TaIrS4 in Pmn21, sheet, 2 layers by PBE+D3(BJ) → calculated min. direct gap 0.322 eV
AlB₂P₃ in P3m1, (112̄0) slab, 3.4 Å thick by PBE+D3 → calculated min. direct gap 1.538 eV
CsLaNF in R3m, (112̄0) slab, 3.9 Å thick by PBE0@PBE → calculated min. direct gap 2.512 eV
Pb6S5Se in C2/m by DFT-PBEsol (remark: doubtful: the gap is so narrow that the bands may be crossed or inverted) → calculated min. direct gap 0.123 eV
Ge₄S₂SeTe in Pm, 2D sheet, 1-layer by DFT (LDA) → calculated min. direct gap 0.478 eV
Mg₃HgSTe₃ in P3m1 by HSE06@PBE → calculated min. direct gap 1.371 eV
cubic Ag₂O in Pn3̄m by DFT-HSE06 → calculated min. direct gap 1.183 eV [experimental value: band gap 1.2 eV (approximate value)]
ordered AlP₀.₆As₀.₄ in R3m, (112̄0) slab, 7.9 Å thick by HSEsol → calculated min. direct gap 2.137 eV
Sn3SiGe2C6 in Cm, (010) surface, 15.3 Å film by HSE06@PBE → calculated min. direct gap 1.365 eV
ordered Mg₀.₅Zn₀.₅O in P3m1, (112̄0) slab, 4.9 Å thick by HSE06@PBE → calculated min. direct gap 3.987 eV [experimental value: Mg0.5Zn0.5O (alloy, P63mc): band gap 4.5 eV (film)]
Na2Be2O3 in P21/c, (001) surface, 12.3 Å film by DFT-r2SCAN → calculated min. direct gap 3.658 eV
ZnGa2S4 in I-42m, (101) surface, 18.6 Å film by HSE06@PBE → calculated min. direct gap 3.010 eV